Task: estimate the DFT-PBEsol result for Ca2InNbO6 (space group P21/c).
Answer: static dielectric constant κ 29.0
Experiment gives Ca(In0.5Nb0.5)O3 (alloy, perovskite) a static permittivity of 30 (ceramic, microwave frequency).

Q: What does OFR2 give for argyrodite-type Ag8SiS6 (space group No. 33) (remark: it relaxed far from the starting structure)?
A: The lattice constant a is 14.941 angstrom, the b-axis lattice constant is 7.380 angstrom and the lattice parameter c is 10.469 angstrom.
Measurements on it find a = 15.024, b = 7.428, c = 10.533 Å (diffraction, on the paper's own axes).

Task: estimate the LAK result for lacunar spinel GaMo4S8 (space group No. 216).
Answer: formation energy from the elements -0.94 eV per atom

Q: What does vdW-DF3-opt2 give for alpha-Cd3P2 (space group No. 137)?
A: The atomic volume is 23.8 Å3/atom.
Measurements on Cd3P2 (Pn-3m) find a volume of 22.25 Å³/atom (diffraction).

Task: estimate the PBE0 result for rock-salt CaSe (space group No. 225) (after r2SCAN+rVV10 structural relaxation).
Answer: computed bandgap 3.64 eV
In experiments on CaSe (Fm-3m), the band gap is 3.85 eV.

Task: estimate the LAK result for Eu (space group Im-3m).
Answer: bulk modulus B_0 19 GPa
When Eu (bcc, Im-3m) is measured, the bulk modulus is 8.3 GPa (300 K).

Task: estimate the AM05 result for Mn2SiO4 (space group Pnma).
Answer: lattice constant a 10.504 angstrom, b-axis lattice constant 6.219 angstrom and lattice parameter c 4.886 angstrom
In experiments on Mn2SiO4 (Pnma), a = 10.601 Å (polycrystal, X-ray diffraction, on the paper's own axes).

Q: What does DFT (r2SCAN) give for brucite Mg(OH)2 (space group No. 164)?
A: The static dielectric constant κ is 7.1.
In experiments on it, the static permittivity is 8.9 (brucite).

Task: estimate the hybrid DFT (HSE06) result for AlB2-type YB2 (space group P6/mmm).
Answer: atomic volume 12.0 Å3/atom
Experiment gives it a volume of 12.12 Å³/atom (diffraction).

Task: estimate the r2SCAN+rVV10 result for orthorhombic PdSe2.
Answer: formation energy from the elements -0.31 eV per atom

Q: What does optB86b-vdW give for cubic Pd2ZrGa (space group No. 225)?
A: The lattice constant a is 6.413 angstrom.
Experiment gives it a = 6.375 Å (polycrystal, powder XRD).

Task: estimate the r2SCAN+rVV10 result for cubic IrSn2 (space group No. 225).
Answer: atomic volume 21.3 Å3/atom
In the lab, it shows a volume of 21.22 Å³/atom (diffraction).